Q: What does r2SCAN+U give for tetragonal Cs3Ni2F7 [I4/mmm]?
A: The highest zone-centre vibrational wavenumber excluding the longitudinal-optical (LO) shift is 420 cm-1, the relative contribution of the strongest band to the total infrared intensity is 44 %, the IR intensity of the strongest mode is 1033 km/mol per formula unit, the total IR intensity per unit volume is 11.64 km/mol per Å³ and the wavenumber of the most intense infrared absorption band is 238 cm-1.

Q: What does DFT (r2SCAN) give for Zr3GeO8 [I-42m]?
A: The highest zone-centre vibrational wavenumber excluding the longitudinal-optical (LO) shift is 763 cm-1, the Raman shift of the strongest line from 120 to 400 cm⁻¹ is 332 cm-1, the Raman scattering efficiency of the strongest peak in the 120–400 cm⁻¹ range is 133.7 10⁻⁹ per cm and steradian, the area of the dominant Raman band in the 120–400 cm⁻¹ window normalised to the whole-spectrum area is 22 % and the differential Raman cross-section per unit volume summed over all non-LO lines between 120 and 400 cm⁻¹ is 269.0 10⁻⁹ per cm and steradian.

Task: estimate the r2SCAN+rVV10 result for beta-arsenic(III) telluride.
Answer: highest zone-centre vibrational wavenumber excluding the longitudinal-optical (LO) shift 206 cm-1
Experiment gives it a highest zone-centre phonon of 198.3 cm⁻¹ (powder, 295 K, Raman scattering).

Task: estimate the rev-vdW-DF2 result for orthorhombic LaAsTe [Pnma].
Answer: highest zone-centre vibrational wavenumber excluding the longitudinal-optical (LO) shift 208 cm-1

Q: What does DFT (r2SCAN) give for GaOF [Pmn21]?
A: The highest zone-centre vibrational wavenumber excluding the longitudinal-optical (LO) shift is 769 cm-1, the Raman scattering efficiency of the strongest peak in the 120–400 cm⁻¹ range is 23.1 10⁻⁹ per cm and steradian, the area of the dominant Raman band in the 120–400 cm⁻¹ window normalised to the whole-spectrum area is 27 % and the differential Raman cross-section per unit volume summed over all non-LO lines between 120 and 400 cm⁻¹ is 80.5 10⁻⁹ per cm and steradian.

Task: estimate the r2SCAN+rVV10 result for monoclinic AgSbS16F6 [C2/c].
Answer: highest zone-centre vibrational wavenumber excluding the longitudinal-optical (LO) shift 646 cm-1, Raman scattering efficiency of the strongest peak in the 120–400 cm⁻¹ range 770.2 10⁻⁹ per cm and steradian, area of the dominant Raman band in the 120–400 cm⁻¹ window normalised to the whole-spectrum area 12 % and differential Raman cross-section per unit volume summed over all non-LO lines between 120 and 400 cm⁻¹ 2211.1 10⁻⁹ per cm and steradian

Task: estimate the DFT (r2SCAN) result for rhombohedral Nd6IrO12 [R-3].
Answer: highest zone-centre vibrational wavenumber excluding the longitudinal-optical (LO) shift 678 cm-1

Task: estimate the r2SCAN+U result for triclinic Ba2Cu7(AsO4)6 [P-1].
Answer: highest zone-centre vibrational wavenumber excluding the longitudinal-optical (LO) shift 887 cm-1, relative contribution of the strongest band to the total infrared intensity 10 %, IR intensity of the strongest mode 2180 km/mol per formula unit, total IR intensity per unit volume 42.93 km/mol per Å³ and wavenumber of the most intense infrared absorption band 768 cm-1